Simulation summary

Compound, Space group, System, Method, Remark, Result, experiment
tI32-BaGe₃, -, -, r2SCAN+rVV10, -, heat of formation -0.37 eV/atom, -
tetragonal rutile SnO₂, -, -, r²SCAN, -, cell volume per atom 12.1 Å³ per atom, volume 11.97 Å³/atom (diffraction)
NaCaNd3GeS4, Cm, (010) surface, r²SCAN, 4f levels left out, ionisation energy 3.60 eV, -
Ta₂SbO₆F₃, C2, -, HSE06, -, theoretical VBM–CBM gap 5.38 eV, -